With PET-OMAD-S (machine-learned potential), we obtain for a neutral native Pb interstitial in PbGeSi14 [P-42m] (32-atom cell, μ_i = μ_i(pure element)) a formation energy of 3.71 eV.
Calculations on ScInGa2O6 [Cm] with DFT (PBEsol) yield a mean electron effective mass of 0.29 electron masses.
With DFT (PBE), we obtain for Ti2SnN3Br (110) [P4/mmm] (film thickness 8.6 Å) a density of states within about 0.2 eV of the Fermi level of 0.280 states/eV per atom.
With DFT-LDA, we obtain for a (100) film of MgSn (film thickness ~11 Å, plane indexed on the ordered lattice, Ag replacing the outermost Mg atoms) a mean distance to the nearest neighbour of 2.814 Å, a height between the outermost atoms of 8.757 Å and a distance from a replaced site to the nearest atom of the rest of the film of 2.664 Å.
With r2SCAN meta-GGA, we obtain for a (11-20) film of CaAlSi (about 10 Å thick (on the ordered crystal's own axes), with Sr for the outermost Ca) a density of states within about 0.2 eV of the Fermi level of 0.385 states/eV per atom.
Calculations on B20 nickel monosilicide (001) (film thickness 4.5 Å) with optB86b-vdW yield a density of states within about 0.2 eV of the Fermi level of 0.417 states/eV per atom.
With DFT (PBE), we obtain for the (11-20) surface of CdZrCSe [P3m1] (8.0 Å film) an ionization potential of 4.61 eV.
With HSE06@PBE, we obtain for a neutral O-site vacancy (3-fold site) in baddeleyite (zirconium(IV) oxide) (24 atoms per supercell) a calculated widest gap near the Fermi level of 3.894 eV and a calculated gap between filled and empty levels of 1.451 eV. In experiments on undoped ZrO2 (P21/c), the band gap is 5.5 eV.
Calculations on Y2ScAl2In3N8 [Cmm2] with PET-OMAD-S (machine-learned potential) (remark: doubtful: the cell and its end members may not have kept one structure) yield an energy of mixing from Y2Sc3In3N8 and Y2Al3In3N8 in the Cmm2 structure of 113.2 meV/atom.
With revPBE+D3(BJ), we obtain for LiCuS (11-20) [P6_3/mmc] (film thickness 9.7 Å) (remark: doubtful: it includes the strain energy of another functional's geometry) a surface energy of 1.06 J/m².
With DFT (PBE), we obtain for HfTiSi4 [C2/m] a formation energy of -0.55 eV per atom.
With PBE+D3(BJ), we obtain for a sheet of WSSe [Cm] (layer number N = 1) a mean distance to the nearest neighbour of 2.455 Å, a height between the outermost atoms of 3.264 Å and a lattice constant a of 3.220 Å.